Within DFT-r2SCAN, LuAlO3 in R32 is found to have a calculated Eg^dir of 4.987 eV.

SrInClBr2 in P21/m (+1.2% biaxial strain in the (001) plane) was studied in DFT-HSE06, where its calculated Eg^dir equals 3.768 eV.

Within DFT-PBEsol, Ga2Te5 in I4/m (+2.4% shear strain between [001] and [110]) is found to have a calculated Eg^dir of 0.758 eV. In the lab, Ga2Te5 (I4/m) shows a smallest direct gap of 1.36 eV (film, optical absorption corrected for scattering).

PNO in P32, No. 145 was studied in AK13, where its calculated Eg^dir equals 6.513 eV.

ilmenite-type zinc metatitanate in R-3, No. 148 (uniaxial strain ε = +1.5% along [0001]) was studied in DFT (LDA), where its calculated Eg^dir equals 2.971 eV. When unstrained ZnTiO3 (R-3) is measured, the band gap is 3.06 eV.

YCd2AsO6 in R3, No. 146 was studied in M05-2X, where its calculated Eg^dir equals 7.049 eV.

InAl3SbAs3 in P3m1 (-3% biaxial strain in the (10-10) plane) was studied in DD-RSH-CAM, where its calculated Eg^dir equals 0.989 eV.

Within DFT-HSE06, TiMgN2 in I41/amd, No. 141 (lattice parameters set to MgTaN2 values) is found to have a calculated Eg^dir of 0.851 eV.